Within optB86b-vdW, SbS2 (C2/m) (+0.5% biaxial strain in the (001) plane) is found to have a volume per atom of 23.2 Å³/atom.

Within CHGNet 0.3.0 (machine-learned potential), Ba<sub>2</sub>AuIn<sub>3</sub> (#8) ((001) biaxial strain, ε = -3%) is found to have a volume per atom of 31.8 Å³/atom.

Within HSE06, Ga<sub>4</sub>AlP<sub>4</sub>Sb (#44) is found to have a volume per atom of 21.9 Å³/atom.

Sc<sub>2</sub>Ni<sub>2</sub>Si (#71) ((001) biaxial strain, ε = -1.5%) was studied in r2SCAN, where its volume per atom equals 15.0 Å³/atom.

Pd<sub>3</sub>Au (#139) was studied in PBEsol, where its volume per atom equals 15.1 Å³/atom.

Experiment gives MoIr3 (P63/mmc) a volume of 14.29 Å³/atom (diffraction). Within r²SCAN-L, MoIr<sub>3</sub> (#194) is found to have a volume per atom of 14.7 Å³/atom.

W<sub>2</sub>IrRh (#139) was studied in vdW-DF-cx, where its volume per atom equals 14.6 Å³/atom.

Within MS-B86bl, Ir<sub>6</sub>Zn<sub>3</sub>AlGa<sub>2</sub> (#71) is found to have a volume per atom of 13.5 Å³/atom.

MgCd<sub>3</sub>In<sub>2</sub>Bi<sub>2</sub> (#69) was studied in PBEsol, where its volume per atom equals 25.0 Å³/atom.

cadmium aluminate (CdAl<sub>2</sub>O<sub>4</sub>) (#111) was studied in r2SCAN, where its volume per atom equals 13.1 Å³/atom.

Within MACE-MPA-0 (machine-learned potential), Ag<sub>2</sub>AuCu (#123) is found to have a volume per atom of 16.5 Å³/atom.

Within MS-PBEl, Zr<sub>2</sub>MoAu (#123) is found to have a volume per atom of 19.1 Å³/atom.

Experiment gives unstrained AlN (P63mc) a volume of 10.43 Å³/atom (diffraction). Within PBEsol, w-aluminum nitride ((11-20) biaxial strain, ε = -0.8%) is found to have a volume per atom of 10.4 Å³/atom.

Within r2SCAN, TiRhCu (#15) is found to have a volume per atom of 13.8 Å³/atom.

W2Mo2Al3Pt (Cmm2) was studied in r2SCAN, where its volume per atom equals 15.2 Å³/atom.

Within r2SCAN, In<sub>4</sub>PAs<sub>3</sub> (#25) is found to have a volume per atom of 27.8 Å³/atom.

Within SCAN+rVV10, InAlWO₆ (P3̄1c, No. 163) (+3% biaxial strain in the (0001) plane) is found to have a volume per atom of 11.2 Å³/atom.

Experiment gives Zr (P63/mmc) a volume of 23.28 Å³/atom (diffraction). Within optPBE-vdW, α-zirconium is found to have a volume per atom of 23.5 Å³/atom.

HgZn4Te4S (I-4) was studied in PET-MAD-S 1.6 (machine-learned potential), where its volume per atom equals 27.6 Å³/atom.

Pt<sub>4</sub>AuCu (#123) was studied in r2SCAN, where its volume per atom equals 15.0 Å³/atom.

Sc<sub>3</sub>AlC (#194) was studied in r2SCAN, where its volume per atom equals 18.7 Å³/atom.

As measured, MgS (Fm-3m) has a volume of 17.61 Å³/atom (diffraction). MgS (F-43m) was studied in PBEsol+D3(BJ), where its volume per atom equals 21.9 Å³/atom.

Within SevenNet-0 (machine-learned potential), CdNiC<sub>2</sub>O<sub>6</sub> (#148) is found to have a volume per atom of 10.6 Å³/atom.

Within MACE-MPA-0 (machine-learned potential), MgZn<sub>3</sub>Te<sub>4</sub> (#6) is found to have a volume per atom of 31.1 Å³/atom.

Within r²SCAN+rVV10, Ti<sub>2</sub>PtPd (#65) is found to have a volume per atom of 15.2 Å³/atom.

Cu<sub>2</sub>GaBS<sub>4</sub> (#82) (+3% [100] uniaxial strain) was studied in rev-vdW-DF2, where its volume per atom equals 16.5 Å³/atom.

Within MACE-MPA-0+D3(BJ) (machine-learned potential), Au<sub>2</sub>AlAsS<sub>4</sub> (#1) is found to have a volume per atom of 22.4 Å³/atom.

Within r²SCAN+rVV10, NbHgI<sub>4</sub> (#12) is found to have a volume per atom of 36.7 Å³/atom.

HfZrTi<sub>8</sub>Mn<sub>2</sub> (#2) was studied in PBEsol, where its volume per atom equals 16.2 Å³/atom.

indium monoselenide (InSe) (#58) was studied in r2SCAN, where its volume per atom equals 27.8 Å³/atom.

Within optPBE-vdW, LaYRu2Co2B4 (C222) is found to have a volume per atom of 14.1 Å³/atom.

Zn2SSe (Cm) was studied in Stillinger-Weber (force field), where its volume per atom equals 21.4 Å³/atom.